DFT results

Experimentally, Ni (Fm-3m) has a saturation moment per atom of 0.61 μB (fcc, 298 K). PBE gives Ni [Fm-3m] a net magnetic moment of 0.60 μB per atom.
PBEsol predicts that Na6CS [Pmmm] (at 4.5 GPa) has a density of states within about 0.2 eV of the Fermi level of 0.294 states/eV per atom.
SevenNet-l3i5 (machine-learned potential) predicts that ordered Cd0.5Zn0.5SnO3 [R3] has a volume of 12.7 Å³ per atom.
B3LYP predicts that Li2VBiO6 [R3] (lattice fixed to that of Li2NbBiO6) has a calculated smallest direct gap of 2.767 eV.
r2SCAN gives Y2O3 [P21/m] a shortest distance from Y to another atom of 2.189 Å.
rev-vdW-DF2 gives ordered Nb0.5Ta0.5S0.5Te1.5 [P3m1] a formation energy of -0.56 eV per atom.
PBEsol predicts that AgLiTaNbO6 [R3] has a mean electron effective mass of 1.79 electron masses.
In the lab, GaN (F-43m) shows a highest zone-centre phonon of 552 cm⁻¹. PBE predicts that B1 GaN (remark: without LO-TO splitting) has a highest zone-center phonon frequency of 213 cm⁻¹.
PBE+D3(BJ) predicts that ordered Ga0.5Al0.5Sb [R3m] has a volume of 29.1 Å³ per atom.
AM05 predicts that RuNiSi4 [R-3m] (pressurized to 3 GPa) has a calculated band gap of 0.00 eV.
PBEsol predicts that TlAlP2 [R3m] has a density of 5.182 g/cm³, a mean distance to the nearest neighbour of 2.420 Å, a lattice constant a of 4.050 Å, a lattice constant c of 19.85 Å and a mean distance from the Al site to its 4 nearest neighbours of 2.414 Å.
PBE0 gives K2SeBr6 [Fm-3m] (+0.5% uniaxial deformation along [110]) a calculated smallest direct gap of 3.433 eV.
Experimentally, LiNbO3 (R-3c) has a volume of 10.29 Å³/atom (diffraction). r2SCAN gives paraelectric LiNbO3 a volume of 10.6 Å³ per atom.
MACE-MPA-0 (machine-learned potential) gives VPtNi [Pmmm] (biaxial ε∥ = +1.5%, (001) plane) an energy relative to the unstrained cell of 8.202 meV/atom and a mean in-plane stress, positive in tension of 6.466 GPa.
rev-vdW-DF2 predicts that CaYSbS [P4/mmm] has a bulk modulus of 59 GPa.
LDA gives ordered Hf1.5Ti1.5C2 [P3m1] (pressurized to 4 GPa) a density of states within about 0.2 eV of the Fermi level of 0.412 states/eV per atom.
PET-MAD-S 1.6 (machine-learned potential) predicts that hcp La [P63/mmc] (+1.2% uniaxial strain along [11-20]) (remark: doubtful: it relaxed to a cell whose proportions differ from the given one's by over 8%) has an energy relative to the unstrained cell of 0.688 meV/atom and a uniaxial stress, positive in tension of 0.475 GPa.
r2SCAN+D3(BJ) gives SrCd2Ag [P4/mmm] (remark: doubtful: it includes the strain energy of another functional's geometry) a formation energy of -0.17 eV per atom.
PBE gives NbTi3O8 [P2/m] (biaxial ε∥ = +2%, (010) plane) an energy relative to the unstrained cell of 8.426 meV/atom and a mean in-plane stress, positive in tension of 6.391 GPa.
PBE gives Lu4FeGe8 [Pmm2] a formation energy of -0.53 eV per atom.
PET-MAD-S 1.6 (machine-learned potential) gives α-Ti [P63/mmc] (biaxial ε∥ = +2.4%, (0001) plane) an energy relative to the unstrained cell of 12.76 meV/atom and a mean in-plane stress, positive in tension of 4.793 GPa.
PBEsol predicts that MnFe2Pd2Ni7 [P4mm] (biaxial ε∥ = +2%, (001) plane) has a strain normal to the (001) plane of -2.431 %.
PET-OMat-S (machine-learned potential) predicts that ordered Si0.5Ge0.5 [P3m1] (pressurized to 1 GPa) has a volume of 21.7 Å³ per atom.
Experimentally, VN (Fm-3m) has a formation enthalpy of -217.5 kJ/mol (298 K). BLYP predicts that rocksalt VN has a formation energy of -0.92 eV per atom.
PBE+D3(BJ) gives GeS2 [Pa-3] a density of states within about 0.4 eV of the Fermi level of 0.399 states/eV per atom and an energy relative to the P42/nmc structure of 304.0 meV/atom.
GFN1-xTB (tight binding) gives Bi3SbTe6 [R3m] (under biaxial strain of +2% in the (0001) plane, other dimensions fixed) an energy relative to the unstrained cell of 7.127 meV/atom and a mean in-plane stress, positive in tension of 1.796 GPa.
PBE gives a two-dimensional crystal of GaCl3 an electron affinity of 4.17 eV.
LDA gives Li7TaSe6 [R3] (remark: doubtful) a mean electron effective mass of 0.53 electron masses.
PBE+D3(BJ) gives TaReS3Se [P3m1] a net magnetic moment of 0.04 μB per atom.
PBE predicts that V2Ni3C6 [Cmmm] has a largest spin moment on one atom of 1.790 μB.
r2SCAN+D3(BJ) predicts that WTiSe2Te2 [P-6m2] has a density of 7.564 g/cm³, a mean distance to the nearest neighbour of 2.650 Å, a lattice constant a of 3.466 Å, a lattice constant c of 13.61 Å and a mean distance from the Ti site to its 6 nearest neighbours of 2.732 Å.
WC gives ordered PdSi0.25Ge0.75 [I4mm] (-0.8% uniaxial deformation along [100]) a volume of 15.2 Å³ per atom.